DFT results

Q: What does N12 give for AlCoSr$_{2}$ (space group R3m)?
A: The ΔE$_{f}$ is 0.01 eV atom⁻¹.

Q: What does HSE06 give for ordered Ga$_{0.4}$Al$_{0.6}$N (space group C2/m)?
A: The calculated electronic band gap is 3.90 eV.
In the lab, Ga0.4Al0.6N (alloy, wurtzite, P63mc) shows a band gap of 4.72 eV (film, 295 K, optical transmission).

Q: What does PBEsol give for tetragonal GeS$_{2}$ (space group I-42d)?
A: The cell length a is 5.579 Å, the lattice parameter c is 9.010 Å, the theoretical density is 3.239 g/cm3 and the mean distance to the closest neighbouring atom is 2.229 Å.
In the lab, GeS2 (I-42d) shows a = 5.48, c = 9.143 Å (diffraction). In the lab, GeS2 (orthorhombic, Fdd2) shows a density of 2.94 g/cm³ (287 K).

Task: estimate the LDA result for V$_{2}$Zr (space group P6/mmm).
Answer: ΔE$_{f}$ 0.36 eV atom⁻¹

Q: What does rVV10 give for ordered Mg$_{0.5}$Cd$_{0.5}$Cl (space group C2/m) (remark: without LO-TO splitting)?
A: The highest-frequency Γ mode without LO–TO splitting is 356 cm-1.

Task: estimate the r2SCAN result for kotulskite (PdTe) (shear strain of +2.25% between the [1-100] and [0001] directions).
Answer: mean distance to the closest neighbouring atom 2.785 Å, minimum first-shell distance around Te 2.782 Å and first-shell Te bond distance (max.) 2.838 Å

Task: estimate the LDA result for half-Heusler TiNiGe (space group F-43m) (+2.4% uniaxial strain along [111], other dimensions held).
Answer: hole conductivity effective mass (directional harmonic mean) 0.870 m_e, E$_{strain}$ 6.684 meV per atom and stress along the uniaxial loading direction (positive for tension) 7.062 GPa

Task: estimate the HSE06 result for X2 phase Y$_{2}$SiO$_{5}$ (-1% biaxial strain parallel to (001)).
Answer: calculated minimum vertical band gap 6.580 eV
Experiment gives unstrained Y2SiO5 (C2/c) an optical gap of 6.69 eV (8 K).